First-principles data

According to DFT (LDA), Zr₂Ta₃CN₄ in P3m1 has a density of states N(E) averaged over approximately E_F ± 0.2 eV of 0.496 states/eV per atom.
At the DFT-r2SCAN level, NiRu₅W₂ in Amm2 (+1% isotropic strain within the (001) plane) shows a density of states N(E) averaged over approximately E_F ± 0.2 eV of 0.654 states/eV per atom, a strain energy of 5.056 meV/atom and a mean in-plane stress σ_∥ (positive = tensile) of 5.830 GPa.
At the rev-vdW-DF2 level, ordered ZrS₀.₅Te₁.₅ in Pm shows a density of states N(E) averaged over approximately E_F ± 0.2 eV of 0.251 states/eV per atom.
According to DFT (LDA), AlMo₄GeC₂ in P6̄m2 has a density of states N(E) averaged over approximately E_F ± 0.2 eV of 0.572 states/eV per atom.
According to PBEsol+D3(BJ)+SOC, SnC in R3̄m has a density of states N(E) averaged over approximately E_F ± 0.2 eV of 0.122 states/eV per atom.
At the DFT-PBEsol level, Ga₅MnFe₄ in P4/mmm shows a density of states N(E) averaged over approximately E_F ± 0.2 eV of 0.991 states/eV per atom, a spin polarisation near the Fermi level of -70.01 % and a maximum spin magnetic moment on a single atom of 2.155 μ_B.
At the DFT-r2SCAN level, InSn₄AuSb₄ in P2 (under 1.5 GPa) (remark: doubtful: this method may have relaxed the cell to another structure than the given one) shows a density of states N(E) averaged over approximately E_F ± 0.2 eV of 0.433 states/eV per atom.
According to rVV10, Sc₂CS in P4̄m2 has a density of states N(E) averaged over approximately E_F ± 0.2 eV of 0.141 states/eV per atom.
According to DFT-PBEsol, Al₅Ni₂PtCo₂ in Amm2 has a density of states N(E) averaged over approximately E_F ± 0.2 eV of 0.519 states/eV per atom, a spin polarisation near the Fermi level of 1.01 % and a maximum spin magnetic moment on a single atom of 0.211 μ_B.
At the DFT-HSE06 level, Co₂MnGe in Fm3̄m (-1.6% isotropic strain within the (001) plane) shows a density of states N(E) averaged over approximately E_F ± 0.2 eV of 0.337 states/eV per atom, a spin polarisation near the Fermi level of 0.25 % and a maximum spin magnetic moment on a single atom of 3.568 μ_B. When unstrained Co2MnGe (Fm-3m) is measured, the ordered moment is 3.25 μB (for Mn, XMCD).
At the optB86b-vdW level, W₂NbTe₆ in Cm shows a density of states N(E) averaged over approximately E_F ± 0.2 eV of 0.486 states/eV per atom.
At the DFT-r2SCAN level, Os₃Ge in P6₃/mmc shows a density of states N(E) averaged over approximately E_F ± 0.2 eV of 1.062 states/eV per atom.